| Compound | Space group | Case | Functional | Cell volume per atom [Å³/atom] | experiment |
|---|---|---|---|---|---|
| AlBAs2 | No. 115 | (001)-plane biaxial strain: -0.75% | PBEsol+D3(BJ) | 17.4 | - |
| Ti2Ta4N3 | Cm | - | PBEsol | 12.7 | - |
| fcc Ca | No. 225 | +3% uniaxial strain parallel to [111] | MACE-MPA-0 (machine-learned potential) | 43.6 | unstrained Ca (Fm-3m): volume 43.63 Å³/atom (299 K, diffraction) |
| pyrite-type NiS2 | - | - | PBEsol | 14.0 | volume 15.24 Å³/atom (135 K, diffraction) |
| Ga6PAs4Sb | Pmm2 | - | OFR2 | 22.9 | - |
| CdSnS3 | No. 62 | - | PET-OMAD-S (machine-learned potential) | 21.2 | - |
| In4Te3 | R-3m | - | HSEsol | 29.3 | In4Te3 (Pnnm): volume 31.62 Å³/atom (diffraction) |
| WCo3Si4 | No. 146 | - | PBEsol | 11.8 | - |
| Nb5C2N3 | No. 187 | - | HISS | 10.8 | - |
| TaPd2Ni | No. 123 | - | r2SCAN-L | 14.6 | - |
| Mg2Pd3In | No. 166 | - | HSE06 | 18.3 | - |
| KCu4P3 | No. 166 | - | HSE06 | 17.6 | - |
| SrMgAl4 | No. 191 | - | PET-MAD-S 1.6 (machine-learned potential) | 22.4 | - |
| VWPd2 | No. 65 | - | rMS-RPBEl | 14.5 | - |
| Rb2NaInI4 | No. 10 | - | r2SCAN | 44.4 | - |
| HgCd2SSe2 | No. 156 | - | LDA | 26.2 | - |
| Cd6S3Se2Te | No. 12 | - | PET-MAD-S 1.6 (machine-learned potential) | 22.4 | - |
| TlInMo2O8 | P-3m1 | - | LDA | 17.2 | - |
| B2 NiMn | - | +4.5% uniaxial strain parallel to [111] | r2SCAN+rVV10 | 12.7 | unstrained NiMn (Pm-3m): volume 13.23 Å³/atom (diffraction) |
| IrPt3 | Pmmm | - | LDA | 14.5 | - |
| CaLaIrZn | No. 38 | - | r2SCAN+SOC | 24.6 | - |
| Ni2P | No. 140 | 8 GPa | r2SCAN | 10.8 | Ni2P (P-62m) at ambient pressure: volume 11.17 Å³/atom (diffraction) |
| VPd3Se4 | P-43m | - | mBEEF | 24.6 | - |
| Zr2Pd4ZnAl | No. 164 | - | BEEF-vdW | 17.6 | - |
| MgHfCu4Zn2 | No. 123 | - | MACE-MPA-0 (machine-learned potential) | 14.5 | - |
| L12 TiNi3 | Pm-3m | - | SCAN | 11.2 | TiNi3 (P63/mmc): volume 11.67 Å³/atom (diffraction) |
| chalcopyrite CdSnAs2 | - | +1% uniaxial strain parallel to [110] | r2SCAN | 28.5 | - |
| Ti2VSi2 | No. 127 | +1% uniaxial strain parallel to [110] | r2SCAN | 14.5 | - |
| MgTiF6 | No. 225 | - | TM | 14.2 | - |
| ScHfRuPt | No. 216 | - | r2SCAN+rVV10 | 17.0 | - |
| In4GaP2Sb3 | No. 160 | (0001)-plane biaxial strain: +1% | HSE06 | 30.4 | - |
| GaB2P2Sb | No. 156 | - | SevenNet-l3i5 (machine-learned potential) | 16.4 | - |